Calculated properties

At the PBEsol+D3(BJ) level, hexagonal NaAgF2 (sodium silver fluoride) (No. 194) shows an atomic volume of 12.7 Å³/atom.

According to HSE06, rhombohedral SbAlF6 (No. 148) has an atomic volume of 15.0 Å³/atom.

At the r2SCAN level, Sr3Ca3CoCu2Al3 (Cm) shows an atomic volume of 31.0 Å³/atom.

According to PBEsol, orthorhombic Pd-Au-In compound PdAuIn (No. 74) has an atomic volume of 20.3 Å³/atom.

At the r2SCAN level, stannite silver zinc tin sulfide shows an atomic volume of 22.9 Å³/atom.

At the PET-OMAD-S (machine-learned potential) level, tetragonal RbLiS (rubidium lithium sulfide) (No. 129) shows an atomic volume of 22.9 Å³/atom. Experimentally, it has a volume of 23.67 Å³/atom (diffraction).

At the PET-MAD-S 1.6+D3(BJ) (machine-learned potential) level, SnSi4C5 (I-4m2) shows an atomic volume of 11.3 Å³/atom.

At the rVV10 level, orthorhombic mercury selenide (No. 62) shows an atomic volume of 28.9 Å³/atom. In experiments on HgSe (F-43m), the volume is 28.15 Å³/atom (diffraction).

According to r2SCAN, trigonal Pb3Sn3S4Se2 (No. 156) (-1% uniaxial strain along [0001]) (remark: doubtful: the cell may not be fully relaxed) has an atomic volume of 26.5 Å³/atom.

According to r2SCAN, monoclinic Ti2ZrC (titanium zirconium carbide) (No. 12) has an atomic volume of 15.7 Å³/atom.

According to PET-MAD-S 1.6+D3(BJ) (machine-learned potential), cubic ZnHg3Te4 (zinc mercury telluride) (No. 215) has an atomic volume of 33.0 Å³/atom.

At the r2SCAN level, tetragonal CdZn2S3 (cadmium zinc sulfide) (No. 119) (+3% biaxial strain in the (001) plane) shows an atomic volume of 21.8 Å³/atom.

At the PBEsol+D3 level, hexagonal CaZnOSe (No. 186) shows an atomic volume of 18.1 Å³/atom.

According to PBEsol, tetragonal Hf3ZrN4 (hafnium zirconium nitride) (No. 123) has an atomic volume of 11.5 Å³/atom.

At the r2SCAN level, rhombohedral Ta-V compound Ta5V2 (No. 166) shows an atomic volume of 16.7 Å³/atom.

At the PET-OMAD-S (machine-learned potential) level, tetragonal Ta-Pd compound TaPd (No. 129) shows an atomic volume of 16.1 Å³/atom.

According to r2SCAN, rhombohedral RbScTe2 (rubidium scandium telluride) (No. 166) has an atomic volume of 34.3 Å³/atom.

At the r²SCAN+rVV10 level, rhombohedral CdGe3I8 (No. 166) shows an atomic volume of 35.8 Å³/atom.

According to HSE06, rhombohedral Sc2InAl2N5 (scandium indium aluminum nitride) (No. 160) has an atomic volume of 10.3 Å³/atom.

At the r²SCAN-L level, tetragonal Mo-Pt-Al compound MoPtAl2 (No. 123) (-2% biaxial strain in the (001) plane) shows an atomic volume of 14.6 Å³/atom.

At the LDA level, L12 PtNi3 (+1% biaxial strain in the (110) plane) shows an atomic volume of 11.5 Å³/atom.

At the r2SCAN level, tetragonal LaRhSi (lanthanum rhodium silicide) (No. 129) (remark: doubtful: it relaxed to a cell whose proportions differ from the given one's by over 8%) shows an atomic volume of 22.1 Å³/atom.

According to r²SCAN+rVV10, trigonal Sn3SSe5 (No. 156) has an atomic volume of 25.8 Å³/atom.

According to r2SCAN, cubic TlRbSe (thallium rubidium selenide) (No. 216) has an atomic volume of 39.5 Å³/atom.